Computed values

DFT (r2SCAN) run on hexagonal ordered Ta₀.₅Nb₀.₅N (space group P6̄2m, No. 189) finished: D(E) averaged from about 0.4 eV below to about 0.4 eV above EF = 0.068 states/eV per atom
DFT (r2SCAN) run on monoclinic ordered Ge₀.₅Si₀.₅O₂(010) slab (space group Pc, No. 7), film thickness 21.2 Å finished: electron affinity χ = 4.80 eV
DFT (r2SCAN) run on BaYCuTe3 (space group Cmcm) finished: lattice parameter a = 4.436 Å, lattice parameter b = 14.95 Å, unit-cell edge length c = 11.43 Å [expt.: a = 4.401, b = 14.706, c = 11.287 Å (diffraction, on the paper's own axes)]
DFT (r2SCAN) run on Sc2SeS (space group P63/mmc), Cl substituting for Se, 1 in 8 finished: substitution energy = 0.87 eV
DFT (r2SCAN) run on monoclinic Pt₃Pd₄Au (space group C2/m, No. 12), neutral antisite Pd on the Au sublattice (Pd_Au), 32 atoms per supercell finished: average displacement of first-nearest-neighbor atoms away from the defect site = -0.018 Å, max. displacement of host atoms = 0.026 Å
DFT (r2SCAN) run on Fe2P-type Pt₂Ge, Mg at the Ge position (Mg_Ge) (site 1 of 2), 11.1% Mg substitution finished: D(E) averaged from about 0.4 eV below to about 0.4 eV above EF = 0.304 states/eV per atom
DFT (LDA) run on 1T-ZrTe₂ (space group P3̄m1, No. 164), Mg at the Zr position (Mg_Zr), 1/9 substitution (remark: doubtful: it includes the strain energy of another functional's geometry) finished: substitution energy = 1.75 eV
DFT (r2SCAN) run on trigonal Ta₂TiC₃ (space group P3̄m1, No. 164), neutral antisite Ta on the Ti sublattice (Ta_Ti), 48 atoms per supercell finished: D(E) averaged from about 0.4 eV below to about 0.4 eV above EF = 0.302 states/eV per atom